Calculations on Al<sub>4</sub>PAsSb<sub>2</sub> (space group P3m1) (cell parameters taken from Ga<sub>4</sub>PAsSb<sub>2</sub>) with GGA-PBE yield a computed minimum direct band gap of 0.334 eV.

Calculations on ordered W<sub>0.5</sub>Mo<sub>0.5</sub>O<sub>3</sub> (space group P2<sub>1</sub>) (under uniaxial strain of -2.25% in the [010] direction) with SCAN yield a computed minimum direct band gap of 1.802 eV.

Calculations on TaIrS4 (space group Pmn21) (+1.6% biaxial strain in the (001) plane) with HSE06@PBE yield a computed minimum direct band gap of 1.198 eV.

Calculations on ScPb2BiO6 (space group Amm2) with LAK yield a computed minimum direct band gap of 0.152 eV.

With PBEsol+SOC, we obtain for a sheet of SnYSbTe<sub>4</sub> a computed minimum direct band gap of 0.251 eV.

Measurements on SrO (Fm-3m) find a smallest direct gap of 5.79 eV (at X, at an unstated temperature, by optical measurements, on a single crystal). Calculations on rock-salt strontium oxide (at a pressure of 10 GPa) with SCAN yield a computed minimum direct band gap of 3.696 eV.

Calculations on ordered Sc<sub>0.5</sub>In<sub>0.5</sub>N (space group P4/mmm) with GGA-PBEsol yield a computed minimum direct band gap of 0.875 eV.

Calculations on ordered SnS<sub>0.5</sub>Se<sub>1.5</sub> (space group P3m1) (at a pressure of 4.5 GPa) with PBE+D3(BJ) yield a computed minimum direct band gap of 0.647 eV.

In the lab, unstrained CdF2 (Fm-3m) shows a smallest direct gap of 8.4 eV. Calculations on cubic cadmium fluoride ((001) biaxial strain, ε = -3.6%) with WC yield a computed minimum direct band gap of 3.365 eV.

With GGA-PBE, we obtain for ordered Cs<sub>0.5</sub>Na<sub>0.5</sub>F (space group R-3m) (under biaxial strain of +1.5% in the (0001) plane, other dimensions fixed) a computed minimum direct band gap of 5.336 eV.

With GGA-PBEsol, we obtain for Sr<sub>6</sub>SiGeO<sub>2</sub> (space group Imm2) (remark: doubtful: the gap is so narrow that the bands may be crossed or inverted) a computed minimum direct band gap of 0.079 eV.

With HSE03, we obtain for cubic sodium selenoantimonate ((001) biaxial strain, ε = +2%) a computed minimum direct band gap of 1.653 eV.

Experimentally, SiC (3C, F-43m) at ambient pressure has a smallest direct gap of 5.8 eV (X5v-X1c critical point transition, assigned with band calculation, reflectivity). With GGA-PBEsol, we obtain for 6H-silicon carbide (12 GPa, starting geometry P63mc (variant 2)) a computed minimum direct band gap of 3.027 eV.

With PBE0@PBE, we obtain for BaSrZrHfO<sub>6</sub> (space group Pmmm) (at a pressure of 5 GPa) a computed minimum direct band gap of 6.098 eV.

Calculations on ordered WS<sub>0.75</sub>Se<sub>1.25</sub> (space group P3m1) ((0001) biaxial strain, ε = -1.5%) with PBE+D3(BJ) yield a computed minimum direct band gap of 1.498 eV.

With GGA-PBE, we obtain for Ga<sub>3</sub>NO<sub>3</sub> (space group R-3m) ([11-20] axis strained by +2%, remaining dimensions unchanged) a computed minimum direct band gap of 1.483 eV.

With r²SCAN, we obtain for GeSi<sub>2</sub> (space group I-4m2) a computed minimum direct band gap of 0.799 eV.

Calculations on a sheet of Al<sub>5</sub>InTe<sub>3</sub>Se<sub>3</sub> with GGA-PBEsol yield a computed minimum direct band gap of 1.827 eV.

With HSE06, we obtain for SnSi<sub>5</sub>C<sub>6</sub> (space group Cm) a computed minimum direct band gap of 3.487 eV.

With GLLB-SC, we obtain for osmium diselenide (space group Pnnm) (cell parameters taken from FeSe<sub>2</sub>) a computed minimum direct band gap of 1.848 eV.

Calculations on AlBNP (space group P-6m2) ((0001) biaxial strain, ε = -2%) with HSE06@PBE yield a computed minimum direct band gap of 0.722 eV.

In experiments on SnO2 (P42/mnm), the band gap is 3.6 eV (0 K). Calculations on tin dioxide (space group C2/c) with HSE06 yield a computed minimum direct band gap of 2.554 eV.

Calculations on the gallium aluminum phosphide Ga<sub>5</sub>AlP<sub>6</sub> (space group Cm) ((001) biaxial strain, ε = +3%) with HSE06@PBE yield a computed minimum direct band gap of 1.843 eV.

Measurements on Mg0.5Zn0.5O (alloy, P63mc) find a band gap of 4.5 eV (film). Calculations on ordered Mg<sub>0.5</sub>Zn<sub>0.5</sub>O (space group Cm) with HSE06@PBE yield a computed minimum direct band gap of 3.599 eV.

Calculations on RbSbF6 (space group R-3) with HSE06@PBE yield a computed minimum direct band gap of 7.775 eV.

Calculations on BiSbSe3 (space group Pnma) (-2% uniaxial strain along [010]) with HSE06@PBE yield a computed minimum direct band gap of 1.243 eV.

Experiment gives NaF (Fm-3m) a band gap of 11.5 eV. With GW (G0W0@PBE), we obtain for villiaumite (sodium fluoride) a computed minimum direct band gap of 10.34 eV.

With r²SCAN, we obtain for lithium metathioborate (space group P3m1) a computed minimum direct band gap of 1.552 eV.

With HSE06@PBE, we obtain for ordered Ge<sub>0.5</sub>Si<sub>2.5</sub>N<sub>4</sub> (space group Pm) (under biaxial strain of +1.5% in the (001) plane, other dimensions fixed) a computed minimum direct band gap of 5.324 eV.

With GW (G0W0@PBE), we obtain for In<sub>2</sub>GaP<sub>2</sub>As (space group P3m1) a computed minimum direct band gap of 0.799 eV.

With HSE06@PBE, we obtain for MoSeTe (space group R3m) (under biaxial strain of +2% in the (0001) plane, other dimensions fixed) a computed minimum direct band gap of 1.594 eV.

Calculations on Al<sub>4</sub>B<sub>3</sub>P<sub>7</sub> (space group Cm) ((001) biaxial strain, ε = -0.5%) with HSE06@PBE yield a computed minimum direct band gap of 1.644 eV.